Calculated properties

| Formula | Space group | System | measured | Method | Remark | Result |
|---|---|---|---|---|---|---|
| BaCo₂S₃ | No. 63 | point defect Cl_S (4-fold site), 1 out of 12 | - | r2SCAN meta-GGA | - | substitution energy 0.4 eV |
| MgSnIn4S8 | R3m | Hg substituting for In (6-fold site), 1 in 8 | - | r2SCAN meta-GGA | - | substitution energy 1.3 eV |
| AgIr₂Mg₆ | No. 164 | - | - | HSE06 hybrid DFT | - | density of states within about 0.2 eV of the Fermi level 0.367 states/eV per atom |
| HfPo | No. 194 | (112̄0) slab, t_film = 7.4 Å | - | WC | - | work function 3.7 eV |
| Rh₅W₄Zn | No. 123 | (101) slab, t_film = 5.4 Å | - | r²SCAN+SOC | - | density of states within about 0.2 eV of the Fermi level 0.893 states/eV per atom |
| H₃RbSi | No. 11 | neutral point defect Rbᵢ, 30 atoms per supercell, pure elements as reference | - | DFT (PBEsol) | - | defect formation energy 1.5 eV |
| rock-salt NaCl | Fm-3m | - | volume 22.43 Å³/atom (298 K, diffraction) | DFT (PBEsol) | - | volume 22 Å³/atom |
| GeSi₂Sn | No. 25 | point defect As_Sn (next to 2 Ge and 2 Sn), 1 out of 8 | - | HSE06 hybrid DFT | - | substitution energy 0.1 eV |
| LaSc2O4 | I41/amd | Lu substituting for Sc, 1 in 8 | - | HSE06 hybrid DFT | doubtful: the cells may differ in a second way, such as a distortion that only some of them made, so their differences needn't come from the stated change | substitution energy -0.1 eV |
| Y3PdZn3Si2 | P-62m | (10-10) surface, 11.7 Å film | - | HSE06 hybrid DFT | - | work function 3.0 eV |
| BiRhO3 | Pnma | - | band gap 1.3 eV (powder, diffuse reflectance) | r2SCAN meta-GGA | - | computed band gap 0.6 eV |
| La6P3As2Bi | C2/m | neutral Bi interstitial, 36-atom cell | - | HSE06 hybrid DFT | - | computed gap between filled and empty levels 0.000 eV |